{"compound": "wurtzite AlAs(10-10) slab", "space_group": "P63mc, #186", "system": "t_film = 6.9 Å", "experimental value": "AlAs (F-43m): ionisation energy 6 eV", "method": "DFT-r2SCAN", "E_vac − E_VBM [eV]": 5.7}
{"compound": "ZrSiC2", "space_group": "P3m1, #156", "system": "neutral V_Zr (site 1 of 3), 36-atom host supercell, chemical potentials taken from the elemental phases", "method": "DFT-PBEsol", "formation energy E_f [eV]": 7.1}
{"compound": "L12 TiPt3", "space_group": "Pm-3m", "system": "(111) surface, 9.0 Å film", "method": "DFT-PBEsol", "electronic density of states near the Fermi level (within about 0.2 eV) [states/eV per atom]": 0.493}
{"compound": "corundum-type In2O3", "space_group": "R-3c", "system": "(0001) surface, 4.8 Å film", "method": "PBEsol+D3(BJ)", "surface formation energy [J/m²]": 1.6}
{"compound": "stage-1 LiC6(10-10) slab", "system": "t_film = 11.2 Å", "method": "DFT-PBEsol", "average distance from each atom to its closest neighbor [angstrom]": 1.510, "distance between the top and bottom atomic planes of the slab [angstrom]": 9.822, "minimum distance between any two atoms [angstrom]": 1.294}
{"compound": "4H-SiC(10-10) slab", "system": "slab thickness 8.0 Å, H-passivated", "method": "RPBE+D3", "remark": "doubtful: it includes the strain energy of another functional's geometry", "surface formation energy with respect to the bulk and H2 molecules [J/m²]": 0.205}
{"compound": "GeCrTe3", "system": "Al substituting for Cr in a sheet, 1 in 6", "method": "DFT-PBE", "CBM depth below vacuum [eV]": 4.5}
{"compound": "IrPt3Si4", "space_group": "Pm, #6", "system": "Zn_Si (site 4 of 4), substitution level 1/16", "method": "DFT-PBE", "a-axis lattice constant [angstrom]": 5.542, "unit-cell edge length b [angstrom]": 3.588, "c [angstrom]": 6.083, "mean distance between the dopant and its 8 nearest neighbours [angstrom]": 2.650, "lattice volume change on a per-atom basis [%]": 0.185}
{"compound": "TaVO5(010) slab", "space_group": "P21/m, #11", "system": "t_film = 3.7 Å", "method": "rSCAN", "CBM depth below vacuum [eV]": 5.1}
{"compound": "Pd3Ni(001) slab", "space_group": "C2/c, #15", "system": "t_film = 8.8 Å", "method": "DFT-r2SCAN", "workfunction [eV]": 5.0}
{"compound": "beta-NiAl(110) slab", "system": "t_film = 16.4 Å", "experimental value": "work function 4.8 eV (single crystal, (110) face)", "method": "DFT-PBEsol", "workfunction [eV]": 4.8}
{"compound": "theta-TaN", "space_group": "P-6m2, #187", "system": "Hf_Ta, substitution level 1/18", "method": "DFT-PBEsol", "a-axis lattice constant [angstrom]": 2.933, "c [angstrom]": 2.874, "mean distance between the dopant and its 6 nearest neighbours [angstrom]": 2.248, "lattice volume change on a per-atom basis [%]": 0.467}